1. HfSiW (Pnma, orthorhombic): r2SCAN reflectivity at 589 nm 50.50 %, refractive index at 589 nm 3.644, refractive index at 193 nm 2.066
2. Ga2NiRuSc2 (Pmma, orthorhombic), 2:2 superlattice: r2SCAN+rVV10 volume per atom 15.6 Å³ per atom
3. Hf2InN (R-3m, rhombohedral): MS0 (remark: doubtful: it includes the strain energy of another functional's geometry) ΔHf -1.05 eV/atom
4. AgCo4 (R-3m, rhombohedral): PBEsol DOS within ~0.4 eV of EF 0.970 states/eV per atom, near-EF spin polarization -65.84 %, maximum local spin moment 1.728 μ_B
5. BCNi2Rh4Sc2 (P4/mmm, tetragonal), 1:1 superlattice: SevenNet-0 (machine-learned potential) bulk elastic modulus 184 GPa
6. SnTi6Zn (P4/mmm, tetragonal), 1:1 superlattice: LDA DOS within ~0.4 eV of EF 1.313 states/eV per atom
7. CdMgTe2 (Pmmm, orthorhombic), 3:3 superlattice: r2SCAN mean interatomic distance between magnesium and its 6 nearest neighbouring atoms 2.990 angstrom
8. VIrNiSi3 (R3m): HSE06 ΔHf -0.52 eV/atom
9. Cd2IrSn2 (Aea2, orthorhombic), 1:1 superlattice: PET-OMat-S (machine-learned potential) bulk elastic modulus 62 GPa
10. AlGaSSe, 2D sheet: rVV10 calculated smallest valence-to-conduction band gap at the same k-point 2.083 eV
11. AuBi2CuSr4 (P4/mmm, tetragonal), 1:1 superlattice: PBEsol ΔHf -0.65 eV/atom
12. InCl (Fm-3m): PET-OMat-S (machine-learned potential) volume per atom 33.8 Å³ per atom; vs measured: InCl (P213): volume = 29.56 Å³/atom (diffraction)
13. Pb3SnSeSTe2 (Pm), 2 + 2 superlattice: PBEsol (remark: doubtful: the gap is so narrow that the bands may be inverted) me* 0.15 m_e
14. 3R-tungsten diselenide: GFN1-xTB (tight binding) (remark: doubtful: it relaxed to a cell whose proportions differ from the given one's by over 8%) bulk elastic modulus 54 GPa; vs measured: WSe2 (P63/mmc): bulk modulus = 72 GPa
15. BiInSe2 (R-3m, rhombohedral): r2SCAN C44 32.41 GPa, VRH Poisson's ratio 0.253, longitudinal wave velocity of the polycrystalline aggregate 3.124 km/s, transverse elastic wave velocity in the polycrystal 1.797 km/s, Debye temperature from elastic wave velocities 194.0 K
16. As2BiSbSc4 (R-3m, rhombohedral), 1:1 superlattice: PBEsol calculated VBM–CBM gap 0.00 eV
17. Hf4V (C2/m): r2SCAN volumetric mass density 12.12 g/cm^3, ⟨dNN⟩ 2.803 angstrom, unit cell dimension a 14.12 angstrom, lattice constant b 4.848 angstrom, cell parameter along the c axis 3.136 angstrom, β (conventional cell) 102.5 deg
18. TaTiW2 (P4/mmm, tetragonal), 1:1 superlattice: r2SCAN+SOC reflectivity at 589 nm 48.23 %, refractive index at 589 nm 2.665, imaginary part of the refractive index at 589 nm 2.676, refractive index at 193 nm 1.190, imaginary part of the refractive index at 193 nm 3.155
19. AlCo4GeMn2 (P4/mmm, tetragonal), 1:1 superlattice: WC magnetic moment per atom 1.13 μ_B/atom
20. Al3SbTe2 (I4/mmm, tetragonal): BEEF-vdW DOS within ~0.4 eV of EF 0.310 states/eV per atom
21. AuHfIn (F-43m, cubic): r2SCAN hole effective mass (harmonic mean over directions) 0.512 m_e, shear modulus (VRH average) 60.02 GPa, polycrystalline Young's modulus (Hill) 155.5 GPa, C11 187.9 GPa, C12 96.01 GPa, C44 71.75 GPa
22. rock-salt niobium(IV) carbide (Fm-3m, cubic): HISS calculated VBM–CBM gap 0.00 eV; vs measured: band gap = 0 eV (NaCl type, a metal, no gap)
23. PtAg3 (Pm-3m): TM volume per atom 16.2 Å³ per atom
24. Nb6TlIn (Pm-3), 1 + 1 superlattice: PBEsol DOS within ~0.4 eV of EF 1.317 states/eV per atom
25. CuNiSn4 (P4/mmm, tetragonal): PBEsol ΔHf -0.12 eV/atom
26. LaScAg2Cd2P4 (P3m1), 2 + 2 superlattice: BEEF-vdW volume per atom 21.5 Å³ per atom
27. PtSbYb (F-43m, cubic): optB88-vdW (remark: doubtful: it includes the strain energy of another functional's geometry) ΔHf -0.99 eV/atom
28. TaSi (Pnma): r2SCAN DOS within ~0.4 eV of EF 0.477 states/eV per atom
29. TaNbCSe2, sheet, two layers, parallel, Se over Se: v2-sregTM (remark: doubtful) DOS within ~0.2 eV of EF 0.234 states/eV per atom
30. Pb2Bi2S5, sheet, two layers, turned 180°, S over S: HSE06 (remark: doubtful: the run may have ended in a false, metastable or unconverged electronic or spin state) ionization potential 6.51 eV
31. D019 SnTi3 (P6_3/mmc, hexagonal): PBEsol ΔHf -0.35 eV/atom
32. MoWBC2 (Pmm2), 2 + 2 superlattice: PET-MAD-S 1.6 (machine-learned potential) volume per atom 9.2 Å³ per atom